First-principles data

V3B4 [Immm] (at 6 GPa) was studied in DFT-LDA, where its computed bandgap energy equals 0.0 eV.

When HfSiO4 (amorphous) is measured, the band gap is 6.0 eV. HfSiO4 [Cmmm] was studied in hybrid DFT (HSE06), where its computed bandgap energy equals 3.6 eV.

In the lab, MnGa2S4 (I-4) shows a band gap of 3.47 eV (single crystal, in the basal plane, spectroscopic ellipsometry). MnGa2S4 [P-3m1] was studied in rVV10 (remark: not the ground state), where its computed bandgap energy equals 0.0 eV.

As measured, SnGa4S7 (Pc) has a band gap of 3.1 eV. Within DFT (r2SCAN), SnGa4S7 [Pc] is found to have a computed bandgap energy of 2.7 eV.

Within hybrid DFT (HSE06), Cd6HgS7 [R3m] is found to have a computed bandgap energy of 1.6 eV.

SrBiFeNbO6 [R3] (-1.5% biaxial strain in the (0001) plane) was studied in hybrid DFT (HSE06), where its computed bandgap energy equals 2.3 eV.

ZnIn2S2TeSe [P1] was studied in rMS-RPBEl, where its computed bandgap energy equals 1.4 eV.

PdS2Br6 [P-1] (under 8 GPa) was studied in DFT-LDA, where its computed bandgap energy equals 0.4 eV.